When Ta substituting for Au in β-Ti3Au in Pm-3n (1 in 8) is calculated with GGA-PBEsol, the DOS near EF (about ±0.4 eV) is 1.204 states/eV per atom.

We ran GGA-PBEsol on Lu substituting for Nb in A15 Nb3Al in Pm-3n (4.17% Lu) and found that its DOS near EF (about ±0.4 eV) is 1.186 states/eV per atom.

When CuAl2-type iron distannide is calculated with PBEsol+SOC (remark: not the ground state), the DOS near EF (about ±0.4 eV) is 0.668 states/eV per atom, the largest local spin magnetic moment μ_spin is 1.820 μB and the maximum absolute local orbital moment is 0.056 μB. Experimentally, it has an ordered moment of 1.7 μB (for Fe, 5 K, magnetic structure in MAGNDATA).

We ran r2SCAN+SOC on Nb4Mo3Ru7 in P2/m and found that its DOS near EF (about ±0.4 eV) is 0.634 states/eV per atom.

When C15 NpNi₂ is calculated with LDA, the DOS near EF (about ±0.4 eV) is 2.002 states/eV per atom, the spin polarisation in the vicinity of the Fermi level is 53.23 % and the largest local spin magnetic moment μ_spin is 2.832 μB.

When a neutral Sn interstitial in SrZnGa2Sn in Imm2 (25-atom cell) is calculated with HSE, the DOS near EF (about ±0.4 eV) is 0.258 states/eV per atom.

When Mn2Ge in P63/mmc is calculated with optB86b-vdW, the DOS near EF (about ±0.4 eV) is 0.988 states/eV per atom, the spin polarisation in the vicinity of the Fermi level is -10.63 % and the largest local spin magnetic moment μ_spin is 2.119 μB.

When C14 Laves phase KAg₂ is calculated with r²SCAN, the DOS near EF (about ±0.4 eV) is 0.259 states/eV per atom.

We ran TM on Ti₂ZnN MAX phase and found that its DOS near EF (about ±0.4 eV) is 0.526 states/eV per atom.

We ran GGA-PBEsol on a neutral titanium antisite on the tin site in cubic Ti₃Sn in Pm-3n (supercell size: 32 atoms) and found that its DOS near EF (about ±0.4 eV) is 1.445 states/eV per atom.

When a neutral C interstitial in YScCTe in P63mc (32-atom cell) is calculated with LAK, the DOS near EF (about ±0.4 eV) is 0.222 states/eV per atom.

When neutral interstitial hydrogen in tetragonal Y₂Pt₄Ge₃Si in P-4m2 (supercell size: 30 atoms) is calculated with N12, the DOS near EF (about ±0.4 eV) is 0.395 states/eV per atom.

When MgRh2Si in Cmcm is calculated with r2SCAN+SOC, the DOS near EF (about ±0.4 eV) is 0.487 states/eV per atom.

We ran GGA-PBEsol on tetragonal TaMnIrRh in I-4m2 and found that its DOS near EF (about ±0.4 eV) is 0.846 states/eV per atom and its largest local spin magnetic moment μ_spin is 2.704 μB.

When substitutional copper on the cobalt site in tetragonal TiVMoCo in P4mm (sublattice concentration 1/8) is calculated with GGA-PBEsol, the DOS near EF (about ±0.4 eV) is 0.987 states/eV per atom.

We ran HSE on substitutional silver on the vanadium site in A15 V₃Au (sublattice concentration 1/24) and found that its DOS near EF (about ±0.4 eV) is 0.784 states/eV per atom.